* Sc2RuPd (#123): TM (remark: doubtful) density of electronic states g(E) within roughly 0.4 eV on either side of the Fermi level 0.335 states/eV per atom
* ordered TiPtSe2.5Te1.5 (#156), neutral Se vacancy defect (VSe) (site 1 of 5), 36-atom supercell, elemental reference states: DFT-LDA (remark: doubtful: it includes the strain energy of another functional's geometry) defect formation energy 1.79 eV
* PdAu4Ag5 (#123), neutral Ag vacancy defect (VAg) (site 2 of 3), calculated in a cell of 40 atoms: r²SCAN density of electronic states g(E) within roughly 0.4 eV on either side of the Fermi level 0.323 states/eV per atom
* CuO (#131), F substituting for O (FO), 12.5% F-doped: HSE density of electronic states g(E) within roughly 0.4 eV on either side of the Fermi level 0.424 states/eV per atom
* ordered Ba0.5Sr1.5Zn (#12): PET-OMat-S (machine-learned potential) lowest zone-centre optic mode frequency (negative when imaginary) 23.74 1/cm
* (110) LaIr2Al3 surface (#63), d_slab = 6.2 Å: GGA-PBEsol calculated electronic band gap 0.00 eV
* CsAgPbF6 (#149), neutral Li in an interstitial position (Li_{i}), 27-atom supercell, elemental reference states: r²SCAN defect formation energy -3.33 eV
* ordered AgCd2In0.5Ga0.5Se4 (#38): GGA-PBEsol alloy formation enthalpy from the I-42m parent compounds AgCd2GaSe4 and AgCd2InSe4 2.791 meV per atom
* Zr8Al2C3N3 (P-3m1), neutral Al vacancy, 48-atom cell: vdW-DF-C09 density of electronic states g(E) within roughly 0.4 eV on either side of the Fermi level 0.358 states/eV per atom
* (11-20) AgAlSe2 surface (#166), d_slab = 3.7 Å: GGA-PBEsol surface energy per unit area 0.17 J m-2
* monoclinic InTaO4, Re substituting for Ta (ReTa), on 1 of 4 sublattice sites: MS-B86bl total magnetic moment per cell 2 μB, maximum atom-resolved spin moment 1.526 μB
* AgHS (#39), nanosheet, 1 monolayer: PET-OMAD-S+D3(BJ) (machine-learned potential) E_f 0.00 eV per atom
* (110) HfZrCSi surface (#123), d_slab = 5.0 Å: HSE calculated electronic band gap 0.00 eV
* Sr3NBi (#194), P substituting for N (PN), on 1 of 6 sublattice sites: evGW@r2SCAN calculated maximum bandgap in the neighbourhood of the Fermi energy 0.256 eV, calculated E_LUMO − E_HOMO 0.256 eV [experiment: Sr3NBi (Pm-3m): optical gap 0.89 eV (at an unstated temperature, by diffuse reflectance, on a powder)]
* NiPt (#12): HISS calculated electronic band gap 0.00 eV [experiment: Pt0.5Ni0.5 (alloy, disordered fcc, Fm-3m): band gap 0 eV (a metal, no gap)]
* Ta5W4Mo (P4/mmm): GGA-PBEsol density of electronic states g(E) within roughly 0.4 eV on either side of the Fermi level 0.734 states/eV per atom
* HfFeGe (#139): PBEsol+SOC density of electronic states g(E) within roughly 0.2 eV on either side of the Fermi level 0.666 states/eV per atom, maximum atom-resolved spin moment 1.561 μB, largest absolute orbital contribution to an atom's magnetic moment 0.076 μB
* Cs2Ga2As2O (#12): GGA-PBEsol CBM effective mass 0.27 m0
* (11-20) Ti4ZnGeC2 surface (#187), d_slab = 7.6 Å: GGA-PBEsol density of electronic states g(E) within roughly 0.2 eV on either side of the Fermi level 0.637 states/eV per atom
* Hf2MnCo3 (#166), Cu substituting for Co (CuCo), on 1 of 12 sublattice sites: HSE density of electronic states g(E) within roughly 0.4 eV on either side of the Fermi level 0.440 states/eV per atom, spin polarization around the Fermi energy -4.66 %, total magnetic moment per cell 23.11 μB, maximum atom-resolved spin moment 3.442 μB
* Pt3Se4Te2 (#146), S substituting for Te (STe) (site 2 of 2), on 1 of 8 sublattice sites: MACE-MPA-0 (machine-learned potential) (remark: doubtful: it includes the strain energy of another functional's geometry) substitution energy E_sub 0.17 eV
* Ti3RhPt2, thin film exposing the (110) face, film thickness ca. 8 Å, Miller indices {110} in the underlying tetragonal lattice, Pd substitution at the outermost Pt positions: GGA-PBEsol mean NN distance 2.639 Å, thickness excluding van der Waals radii 6.181 Å, distance from a substituted site to the nearest host atom in the film 2.670 Å
* (100) Pt8Al surface (#139), d_slab = 16.5 Å: r2SCAN+SOC (remark: doubtful: it includes the strain energy of another functional's geometry) surface energy per unit area 2.22 J m-2
* Mg3Y3PtPd2 (#189): PET-OMat-S (machine-learned potential) (remark: without LO-TO splitting) highest optical phonon frequency at Γ 279 1/cm